DFT results

Q: What does BLYP give for L12 TaRh₃?
A: The a is 3.950 Å.
Measurements on it find a = 3.86 Å.

Q: What does revTPSS give for tetragonal TlInTe2 (I4/mcm)?
A: The a is 8.467 Å and the unit-cell parameter c is 7.176 Å.
In experiments on it, a = 8.494 Å.

Q: What does r2SCAN+D4 give for rutile MgF2 (P42/mnm)?
A: The bulk elastic modulus is 107 GPa.
Measurements on it find a bulk modulus of 100.13 GPa (rutile, single crystal, 293 K, isothermal, Hill average from single-crystal constants, ultrasonic pulse).

Task: estimate the GGA-PBEsol result for brownmillerite Sr₂Co₂O₅ (Ima2).
Answer: net spin moment 0.05 Bohr magnetons per atom

Q: What does HSE06+D3 give for tetragonal zircon BiVO4 (I41/amd)?
A: The polycrystalline shear modulus G is 39.4 GPa, the E_iso is 108 GPa, the isotropic Poisson's ratio is 0.365, the C11 is 223 GPa, the C12 is 48.8 GPa and the C13 is 95.5 GPa.

Q: What does HSEsol give for CdCl2-type nickel iodide?
A: The calculated band gap is 2.19 eV.
In the lab, it shows a band gap of 1.7 eV (charge-transfer gap).

Task: estimate the AM05 result for rubidium tetrachlorocuprate (Cmce).
Answer: net spin moment 0.14 Bohr magnetons per atom

Task: estimate the vdW-DF-cx result for cubic potassium niobate.
Answer: a 3.996 Å
When it is measured, a = 4.02 Å (perovskite, cubic perovskite cell).